Simulation summary

With DFT-r2SCAN, we obtain for rhombohedral Pr2Ra3O6 (R3, no. 146) a V/N of 21.4 Å³/atom.
Measurements on KAlH4 (Pnma) find a formation enthalpy of -166.6 kJ/mol. Calculations on tetragonal potassium alanate (I4_1/amd, no. 141) with DFT-HSE06 yield a formation energy of -0.23 eV atom⁻¹.
With r2SCAN+U, we obtain for CaNiTi2O6 (R3) a volumetric mass density of 4.38 g cm⁻³.
Calculations on tetragonal ZnIrMn (I4mm, no. 107) with DFT-r2SCAN yield a formation energy of -0.33 eV atom⁻¹.
Calculations on monoclinic Hg3Tl2Ge2Te8 (C2, no. 5) with r2SCAN+rVV10 yield a total magnetic moment per atom of 0.00 μ_B/atom.
Calculations on orthorhombic AuBaTeF (Cmce, no. 64) with r2SCAN+rVV10 yield a computed band-gap energy of 1.30 eV.
With r2SCAN+U+rVV10, we obtain for MnSbF8 (P-1) a V/N of 12.8 Å³/atom.
With r2SCAN+rVV10, we obtain for tetragonal strontium thiogallate (I-4, no. 82) a formation energy of -1.32 eV atom⁻¹.
Calculations on Rb8EuTe5 (I-4) with DFT-PBE yield a computed band-gap energy of 0.18 eV.
With DFT-PBE, we obtain for orthorhombic Si2O3F2 (Fdd2, no. 43) a volumetric mass density of 1.97 g cm⁻³, a decomposition energy ΔE_d (compound minus competing phases) of -1 meV atom⁻¹ and a cohesive energy E_c of 5.89 eV atom⁻¹.
Calculations on IrTe6Cl3 (R-3c) with DFT-HSE06 yield a computed band-gap energy of 0.56 eV.
With DFT-PBE, we obtain for cubic AlOs2Ta3Li2 (Pn-3m, no. 224) a volumetric mass density of 13.05 g cm⁻³, a decomposition energy ΔE_d (compound minus competing phases) of 105 meV atom⁻¹, a cohesive energy E_c of 6.20 eV atom⁻¹ and a density of states at the Fermi energy of 0.60 per eV per atom.
Calculations on hexagonal RhLaSb (P6_3/mmc, no. 194) with DFT-r2SCAN yield a volumetric mass density of 8.03 g cm⁻³, a decomposition energy ΔE_d (compound minus competing phases) of 24 meV atom⁻¹, a cohesive energy E_c of 5.05 eV atom⁻¹ and a density of states at the Fermi energy of 0.85 per eV per atom.
With DFT-r2SCAN, we obtain for orthorhombic TiCsF4 (Imma, no. 74) a total magnetic moment per atom of 0.00 μ_B/atom.
In experiments on MnSe (cubic, Fm-3m), the density is 5.45 g/cm³ (298 K). In experiments on MnSe (α, Fm-3m), the cohesive energy is 697.5 kJ/mol (298 K, mass spectrometry). With DFT-r2SCAN, we obtain for cubic manganese selenide (P-43m, no. 215) a volumetric mass density of 4.26 g cm⁻³, a decomposition energy ΔE_d (compound minus competing phases) of 36 meV atom⁻¹ and a cohesive energy E_c of 3.78 eV atom⁻¹.
With DFT-HSE06, we obtain for TlCa(NO2)3 (Cm) a V/N of 16.5 Å³/atom.
Calculations on Co2Pd8Si (P4/mmm) with DFT-r2SCAN yield a formation energy of -0.17 eV atom⁻¹.
Calculations on cubic SnTiMn2 (Fm-3m, no. 225) with r2SCAN+rVV10 yield a total magnetic moment per atom of 1.26 μ_B/atom.
Calculations on orthorhombic RhF7 (Fmm2, no. 42) with DFT-r2SCAN yield a formation energy of -1.06 eV atom⁻¹.
Calculations on Sr2MnPdO5 (P4/mmm) with DFT-r2SCAN yield a bulk modulus B_0 of 157 GPa.
With DFT-r2SCAN, we obtain for tetragonal Ti2SrGe2 (I4/mmm, no. 139) a total magnetic moment per atom of 0.00 μ_B/atom.
When SrSi2 (I41/amd) is measured, the formation enthalpy is -120.9 kJ/mol (298 K, Knudsen effusion mass spectrometry and weight loss). Calculations on alpha-strontium disilicide with DFT-PBE yield a formation energy of -0.36 eV atom⁻¹.
With DFT-r2SCAN, we obtain for monoclinic U3BN3 (P2/m, no. 10) a volumetric mass density of 13.55 g cm⁻³, a decomposition energy ΔE_d (compound minus competing phases) of 242 meV atom⁻¹, a cohesive energy E_c of 6.43 eV atom⁻¹ and a density of states at the Fermi energy of 0.56 per eV per atom.
Calculations on double perovskite TaLa2LiO6 with DFT-PBE yield a computed E_g^dir of 3.99 eV.
With DD-r2SCANH with spin-orbit coupling, we obtain for trigonal LaK2IO6 (P-31c, no. 163) a computed band-gap energy of 5.92 eV.
Experimentally, RbBe2(BO3)F2 (R32) has a volume of 12.53 Å³/atom (293 K, diffraction). Calculations on rhombohedral RBBF (R32, no. 155) with DFT-HSE06 yield a V/N of 12.8 Å³/atom.
With DFT-r2SCAN, we obtain for ZrMnSn (P-62m) a total magnetic moment per atom of 0.97 μ_B/atom.
With DFT-PBE, we obtain for rhombohedral Cr3FeS6 (R-3, no. 148) a formation energy of -0.64 eV atom⁻¹.
With r2SCAN+U, we obtain for hexagonal CoRaO3 (P6_3/mmc, no. 194) a volumetric mass density of 7.89 g cm⁻³ and a decomposition energy ΔE_d (compound minus competing phases) of -56 meV atom⁻¹.
Calculations on hexagonal RhMnP (P-62m, no. 189) with PBEsol+DMFT at 600 K with a fixed double counting, paramagnetic yield a paramagnetic DMFT band gap of 0.0 eV, a largest DMFT instantaneous local moment m_inst along the spin quantisation axis of 3.52 Bohr magnetons and a largest long-lived local moment along one axis in paramagnetic DMFT of 3.3 Bohr magnetons.
With DFT-r2SCAN, we obtain for tetragonal ReBa2O4 (I4/mmm, no. 139) a computed E_g^dir of 1.59 eV.
With DFT-r2SCAN, we obtain for Na3VO3Se (R3c) a V/N of 16.6 Å³/atom.